Calculated properties

| Compound | Space group | System | Method | Remark | Highest-frequency Γ mode without LO–TO splitting [cm-1] | measured |
|---|---|---|---|---|---|---|
| GeSSe | P3m1 | - | PBE+D3(BJ) | without LO-TO splitting | 373 | - |
| gallium(III) antimonide (GaSb) | - | lattice fixed to that of InSb | DFT (LDA) | without LO-TO splitting | 178 | unstrained GaSb (zinc blende, F-43m): highest zone-centre phonon 225.6 cm⁻¹ (Raman scattering) |
| HgZnS$_{2}$ | P3m1 | -3.6% biaxial strain in (0001), no Poisson relaxation | Stillinger-Weber (force field) | without LO-TO splitting | 484 | - |
| TiMoRu$_{2}$ | P4/mmm | - | MACE-MPA-0 (machine-learned potential) | without LO-TO splitting | 267 | - |
| Ga$_{3}$AlN$_{4}$ | P$\bar{4}$3m | (001) in-plane biaxial strain of +1.6% | DFT-PBEsol | without LO-TO splitting | 683 | - |
| cubic strontium titanium oxide | - | 4 GPa | DFT-PBE | without LO-TO splitting | 531 | SrTiO3 (cubic perovskite, Pm-3m) at ambient pressure: highest zone-centre phonon 546 cm⁻¹ (earlier experimental reports) |
| Pb$_{2}$AlBiO$_{6}$ | P4/mmm | - | MACE-MPA-0 (machine-learned potential) | without LO-TO splitting | 698 | - |
| MoSi2-type Au$_{2}$Al | - | - | PBE+D3(BJ)-ATM | without LO-TO splitting | 200 | - |
| Al$_{2}$SeS | - | two-dimensional crystal | DFT-PBE | without LO-TO splitting | 466 | - |
| c-boron nitride | - | uniaxially strained by +1.5% along [111] | DFT-PBEsol | without LO-TO splitting | 1049 | unstrained BN (F-43m): highest zone-centre phonon 1054 cm⁻¹ |
| Ga$_{2}$Se$_{2}$Te | - | two-dimensional crystal | DFT-PBE | without LO-TO splitting | 237 | - |
| ZrNbN2 | P4/mmm | -3% uniaxial strain along [110], other dimensions held | PET-OMat-S (machine-learned potential) | without LO-TO splitting | 557 | - |
| BaSc$_{2}$ZrO$_{6}$ | P4/mmm | - | PET-OMat-S (machine-learned potential) | without LO-TO splitting | 806 | - |
| InTe | Fm-3m | -1% uniaxial strain along [001] | PBE+D3(BJ) | without LO-TO splitting | 100 | - |
| MgPb$_{2}$SSe$_{2}$ | P$\bar{3}$m1 | - | DFT-PBE | without LO-TO splitting | 247 | - |
| beta-trilithium phosphate | Pmn2$_{1}$ | (100) in-plane biaxial strain of -0.75% | DFT-PBE | without LO-TO splitting | 1012 | unstrained Li3PO4 (Pmn21): highest zone-centre phonon 1093 cm⁻¹ (powder, infrared absorption) |
| La2O2Se | P-3m1 | - | PET-OMat-S (machine-learned potential) | without LO-TO splitting | 376 | - |
| Ge$_{2}$Si | P3m1 | - | GFN1-xTB (tight binding) | without LO-TO splitting | 327 | - |
| PbSnSe$_{2}$ | R$\bar{3}$m | - | DFT (LDA) | without LO-TO splitting | 145 | - |
| Al$_{4}$SbAs$_{3}$ | P$\bar{4}$3m | - | PBEsol+D3(BJ) | without LO-TO splitting | 391 | - |
| Ti2GeO6 | C2 | - | PBE+U | without LO-TO splitting | 898 | - |
| B2 caesium bromide | - | - | PET-MAD-S 1.6 (machine-learned potential) | without LO-TO splitting | 70 | highest zone-centre phonon 76.39 cm⁻¹ (measured phonon dispersion) |
| Zr3Ge3N8 | Imm2 | - | DFT-PBEsol | without LO-TO splitting | 854 | - |
| Sr3HfTiO7 | I4mm | - | SevenNet-l3i5 (machine-learned potential) | without LO-TO splitting | 666 | - |